Simulation summary

At the OFR2 level, rocksalt AgF (Fm-3m, cubic) shows a long-wavelength transverse optical (TO) phonon frequency of 193 cm^-1. Measurements on AgF (Fm-3m) find a zone-centre TO phonon of 176 cm⁻¹ (low temperature). At the PBE+D3 level, scheelite-type BaWO4 (I41/a, tetragonal) shows a volume per atom of 16.9 A^3/atom. At the revPBE+D3 level, Eu2O2(SO4) (C2/c, monoclinic) shows a longitudinal sound speed of 4.99 km/s, a transverse elastic wave velocity of 2.54 km/s and a Debye temperature (Θ_D) of 363 K. As measured, it has a Debye temperature of 360 K (powder, calorimetric, common value for Y, La, Eu compounds, ±50 K). At the rev-vdW-DF2 level, Pd2In3 (P-3m1, trigonal) shows a lattice parameter along the a axis of 4.565 Å and a c-axis length of 5.591 Å. In the lab, it shows a = 4.52, c = 5.49 Å (D5_13). At the r2SCAN meta-GGA level, orthorhombic perovskite SmFeO3 shows a volume per atom of 11.6 A^3/atom. Experimentally, it has a volume of 11.64 Å³/atom (296 K, diffraction). According to B3LYP, Mn3Ta2O8 (I41/a) (on the r2SCAN+U structure) has a calculated bandgap of 3.98 eV. According to r²SCAN+D4, perovskite KMgF3 (Pm-3m, cubic) has an enthalpy of formation of -3.60 eV/atom. At the HSE06 hybrid DFT level, Ba3NiTa2O9 (P-3m1, trigonal) shows a calculated bandgap of 5.00 eV. According to r²SCAN+rVV10, CeCu2Si2 (I4/mmm, tetragonal) has a cohesive energy per atom of 5.06 eV/atom. According to DFT (PBEsol), α-SnO (P4/nmm, tetragonal) has a lattice parameter along the a axis of 3.805 Å and a c-axis length of 4.749 Å. In the lab, it shows a = 3.796 Å (litharge type (B10)). According to r²SCANh, rocksalt YN has a calculated bandgap of 1.14 eV. When it is measured, the band gap is 1.5 eV. According to optB88-vdW, A-type Pr2O3 (P-3m1, trigonal) has a volume per atom of 16.0 A^3/atom. In experiments on Pr2O3 (P321), the volume is 15.40 Å³/atom (diffraction). At the r²SCAN0 level, RbY(TeO3)2 (Pnma, orthorhombic) shows a volume per atom of 18.0 A^3/atom. In the lab, RbY(TeO3)2 (Pnma) shows a volume of 17.90 Å³/atom (298 K, diffraction). According to BEEF-vdW, B2 ScIr has an enthalpy of formation of -1.05 eV/atom. Experiment gives it a formation enthalpy of -180 kJ/mol (give or take 0.031, by direct synthesis calorimetry). According to r²SCANh, empressite (AgTe) has a volume per atom of 26.8 A^3/atom. As measured, it has a volume of 25.74 Å³/atom (diffraction). At the revTPSS level, antifluorite Mg2Ge (Fm-3m) shows a single-crystal elastic constant C33 of 114 GPa, a single-crystal elastic constant C44 of 44.4 GPa and a single-crystal elastic constant C66 of 44.4 GPa. In the lab, it shows a C44 of 47 GPa (single crystal, 298 K, adiabatic).